DFT results

[HSE06] orthorhombic MnSrBaS3 (Pnma): calculated lowest direct bandgap = 2.94 eV
[HSE06] tetragonal MoTiMgO6 (P42nm): calculated lowest direct bandgap = 2.60 eV, bandgap calculated with spin–orbit coupling (SOC) = 2.59 eV
[HSE06] monoclinic C6H8Cl2N2O2Zn (Pc): calculated lowest direct bandgap = 5.84 eV, bandgap calculated with spin–orbit coupling (SOC) = 5.84 eV
[HSE06] monoclinic HfRhSr2O6 (C2/m): calculated lowest direct bandgap = 1.49 eV
[r²SCAN+rVV10] orthorhombic HfCu2Rb2Te4 (C222): calculated lowest direct bandgap = 1.82 eV, bandgap calculated with spin–orbit coupling (SOC) = 1.50 eV
[HSE06] monoclinic IrAg2LiF8 (P2/m): calculated lowest direct bandgap = 0.67 eV
[GW (G₀W₀@r²SCAN)] 3R-ScAgO2: calculated lowest direct bandgap = 4.35 eV, quasiparticle weight at the valence band maximum = 0.76, CBM quasiparticle weight Z = 0.78, bandgap calculated with spin–orbit coupling (SOC) = 3.69 eV, calculated Eg^dir (with SOC) = 4.32 eV [experiment: optical gap 3.8 eV (powder, diffuse reflectance)]
[HSE06] monoclinic CaSb2F8 (C2/m): calculated lowest direct bandgap = 5.98 eV, bandgap calculated with spin–orbit coupling (SOC) = 5.78 eV, calculated Eg^dir (with SOC) = 5.94 eV
[r²SCAN+U] In3CrF6 (P4/mnc): calculated lowest direct bandgap = 2.47 eV
[HSE06] K2PbHgO4 (P2/m): calculated lowest direct bandgap = 1.48 eV, bandgap calculated with spin–orbit coupling (SOC) = 1.33 eV, calculated Eg^dir (with SOC) = 1.46 eV
[HSE06] monoclinic In2Cu2O5 (P2/c): calculated lowest direct bandgap = 2.52 eV
[HSE06] tetragonal ScNiLiF6 (P42nm): calculated lowest direct bandgap = 6.44 eV
[HSE06] orthorhombic HfBa2OS3 (Immm): calculated lowest direct bandgap = 2.64 eV, bandgap calculated with spin–orbit coupling (SOC) = 2.61 eV, calculated Eg^dir (with SOC) = 2.61 eV
[HSE06] Mn3OF5 (P-1): calculated lowest direct bandgap = 1.77 eV
[HSE06] CsZn2(BO3)F2 (R32): calculated lowest direct bandgap = 5.99 eV, bandgap calculated with spin–orbit coupling (SOC) = 5.48 eV
[HSE06] triclinic iron aluminate (FeAl2O4) (P1): calculated lowest direct bandgap = 3.23 eV
[HSE06] Tl2Tb2HfSe6 (C2/m) (remark: 4f levels left out): calculated lowest direct bandgap = 2.50 eV, bandgap calculated with spin–orbit coupling (SOC) = 1.61 eV, calculated Eg^dir (with SOC) = 2.37 eV
[HSE06] monoclinic ordered TlHg0.5Zn0.5Cl3 (C2/m): calculated lowest direct bandgap = 3.15 eV, bandgap calculated with spin–orbit coupling (SOC) = 2.86 eV, calculated Eg^dir (with SOC) = 3.14 eV
[HSE06] Ra2TaMoO6 (Fm-3m): calculated lowest direct bandgap = 2.24 eV
[HSE06] monoclinic Ba4KCl10 (C2/m): calculated lowest direct bandgap = 2.09 eV
[HSE06] orthorhombic CoYbCsO3 (Cmcm): calculated lowest direct bandgap = 3.53 eV
[HSE06] tetragonal In2Sr2BaO6 (I4/mmm): calculated lowest direct bandgap = 2.86 eV, bandgap calculated with spin–orbit coupling (SOC) = 2.11 eV
[HSE06] rhombohedral YBaKB6O12 (R3): calculated lowest direct bandgap = 7.13 eV, bandgap calculated with spin–orbit coupling (SOC) = 7.04 eV
[GW (G₀W₀@r²SCAN)] tetragonal MgBaAsF (P4/nmm): calculated lowest direct bandgap = 2.87 eV, quasiparticle weight at the valence band maximum = 0.78, CBM quasiparticle weight Z = 0.80, bandgap calculated with spin–orbit coupling (SOC) = 2.78 eV, calculated Eg^dir (with SOC) = 2.78 eV
[r²SCAN+U+rVV10] tetragonal FeCuCl4 (P-42c): calculated lowest direct bandgap = 1.04 eV
[HSE06] tetragonal Mn2Ba2OSe2F2 (I4/mmm): calculated lowest direct bandgap = 3.16 eV
[HSE06] MgMnO2 (R-3m): calculated lowest direct bandgap = 3.60 eV
[HSE06] orthorhombic La2BaGeN4 (Cmcm): calculated lowest direct bandgap = 1.61 eV, bandgap calculated with spin–orbit coupling (SOC) = 1.38 eV
[HSE06] monoclinic ReMgEu2O6 (P21/c): calculated lowest direct bandgap = 0.12 eV
[HSE06] orthorhombic OsCsTeO6 (Imma): calculated lowest direct bandgap = 1.86 eV
[HSE06] trigonal ULi2I6 (P-31c): calculated lowest direct bandgap = 2.60 eV
[HSE06] trigonal La2H2TeS (P-3m1): calculated lowest direct bandgap = 2.50 eV, bandgap calculated with spin–orbit coupling (SOC) = 2.26 eV, calculated Eg^dir (with SOC) = 2.26 eV